Computed values

Within PBEsol, TiSO5 (space group Pnma) (+2% uniaxial strain along [010], other dimensions held) is found to have a strain energy E_s of 2.169 meV atom⁻¹ and a stress along the uniaxial loading direction (positive for tension) of 3.014 GPa.
AgLiZnS2 (space group I-4m2, tetragonal) was studied in SCAN (remark: doubtful: it includes the strain energy of another functional's geometry), where its heat of formation equals -0.60 eV atom⁻¹.
Within PBEsol+D3, ordered Cd0.5Zn0.5S (space group R3m, rhombohedral) is found to have a theoretical minimum direct band gap of 1.121 eV.
TaNbSe2Te2 (space group P-6m2, hexagonal) was studied in PBE+D3(BJ), where its heat of formation equals -0.58 eV atom⁻¹.
W2Ti (space group Fmmm, orthorhombic) was studied in PBE, where its V/N equals 16.2 Å3/atom.
RuCrCN (space group R3m) (at 5 GPa) was studied in CHGNet 0.3.0 (machine-learned potential) (remark: doubtful: it relaxed to a cell whose proportions differ from the given one's by over 8%), where its V/N equals 9.4 Å3/atom.
zinc-blende CdS (space group F-43m) (-1% biaxial strain in the (001) plane) was studied in PBE (remark: without LO-TO splitting), where its highest Γ-point phonon frequency equals 224 1/cm. When CdS (F-43m) is measured, the highest zone-centre phonon is 246 cm⁻¹ (film, 4.1 nm, 100 K, in situ resonant Raman).
SnSi2Ge3 (space group Cm, monoclinic) (ordered, space group Imm2) was studied in GW (G0W0 from PBE), where its theoretical energy gap equals 0.61 eV.
ordered Mg0.5Zn0.5O (space group Pmn21, orthorhombic) (-0.8% [001] uniaxial strain) was studied in r2SCAN+rVV10, where its theoretical minimum direct band gap equals 2.198 eV. When Mg0.5Zn0.5O (alloy, P63mc) is measured, the band gap is 4.5 eV (film).
Within revTPSS, RbPbI2Br (space group Pmmm) (at 1.5 GPa) is found to have a V/N of 41.5 Å3/atom.
Within HSE06@PBE, ordered AlP0.25Sb0.75 (space group P-4m2, tetragonal) (+3% [001]/[110] shear strain) is found to have a theoretical energy gap of 1.33 eV.
GeTi3C3Sn (space group Pmmm) was studied in rSCAN, where its V/N equals 12.7 Å3/atom.
Within PBEsol, Li2Cu2NCl (space group Immm, orthorhombic) (biaxial ε_∥ = +1%, (010) plane) (remark: doubtful) is found to have a CBM effective mass of 0.66 mₑ.
Sc3InS3Se3 (space group R3m) was studied in PBE+D3(BJ), where its V/N equals 22.5 Å3/atom.
H2TaNbO6 (space group R3, rhombohedral) was studied in SevenNet-0 (machine-learned potential) (remark: without LO-TO splitting), where its highest Γ-point phonon frequency equals 1497 1/cm.
δ-TiH2 (space group Fm-3m, cubic) (+2.4% [111] uniaxial strain) was studied in SCAN, where its theoretical energy gap equals 0.00 eV. In experiments on unstrained TiH2 (Fm-3m), the band gap is 0 eV (metallic, no gap).
Within rev-vdW-DF2, Ge4SSe2Te (space group Pm, monoclinic) (biaxial ε_∥ = -1%, (001) plane) is found to have a directional harmonic mean hole mass ⟨1/m_h*⟩⁻¹ of 0.470 mₑ, a strain energy E_s of 1.547 meV atom⁻¹ and an average in-plane stress (σ_xx + σ_yy)/2 (tensile > 0) of -0.951 GPa.
Within PBEsol, ordered Cd0.5Zn0.5Se (space group P3m1, trigonal) (-3% [1-100] uniaxial strain) is found to have a strain energy E_s of 3.949 meV atom⁻¹ and a stress along the uniaxial loading direction (positive for tension) of -1.550 GPa.
Within r2SCAN, KCo4F13 (space group I-4, tetragonal) is found to have a total magnetic moment per atom of 0.00 μB/atom.
Within r2SCAN, SnC (space group F-43m, cubic) (lattice parameters set to TiC values) is found to have an elastic stiffness constant C44 of 140.2 GPa, a ν (Hill average) of 0.365, a polycrystalline longitudinal elastic wave velocity v_l of 7.232 km s⁻¹, a transverse sound velocity v_t of the polycrystalline aggregate of 3.330 km s⁻¹ and a Debye temperature from elastic constants of 473.0 K.
Within PBE, a free-standing 2D crystal of GeSe is found to have a lowest optical phonon frequency at Γ (imaginary shown as negative) of 73.49 1/cm.
BaSnO2 (space group P4mm, tetragonal) was studied in PBEsol (remark: doubtful), where its directional harmonic mean hole mass ⟨1/m_h*⟩⁻¹ equals 0.993 mₑ.
TiNbS4 (space group P21/c, monoclinic) was studied in PET-OMat-S (machine-learned potential), where its heat of formation equals -1.01 eV atom⁻¹.
Within BLYP, rock-salt NbC (space group Fm-3m) (at 4.5 GPa) is found to have a V/N of 11.5 Å3/atom. Measurements on NbC (Fm-3m) at ambient pressure find a volume of 11.16 Å³/atom (diffraction).